First-principles data

With r2SCAN, we obtain for tetragonal Na₄NpO₅ (space group No. 87) a formation energy of -2.44 eV per atom. Experiment gives it a formation enthalpy of -2300 kJ/mol (298.15 K, solution calorimetry).

Calculations on rhombohedral Li₆LuSb₃ (space group No. 166) with HSE06 yield a calculated least direct gap of 1.49 eV.

Calculations on cubic IrBe (space group No. 221) with r2SCAN yield a bulk modulus of 271 GPa.

Calculations on tetragonal Re₂O₅F (space group No. 123) with PBE yield a net magnetic moment of 0.00 μB per atom.

Calculations on monoclinic Ta₃B₈ (space group No. 12) with r2SCAN yield a formation energy of -0.62 eV per atom.

Calculations on Tl2PbGeTe4 (space group I-42m) with r²SCAN+rVV10 yield a net magnetic moment of 0.00 μB per atom.

Calculations on trigonal LiSr₄AsSe₃ (space group No. 156) with r2SCAN yield a density of 4.32 g/cm³, an energy above competing phases of 28 meV/atom and a cohesive energy of 4.09 eV/atom.

Calculations on tetragonal CsAg₂Sb (space group No. 141) with r2SCAN yield a net magnetic moment of 0.00 μB per atom.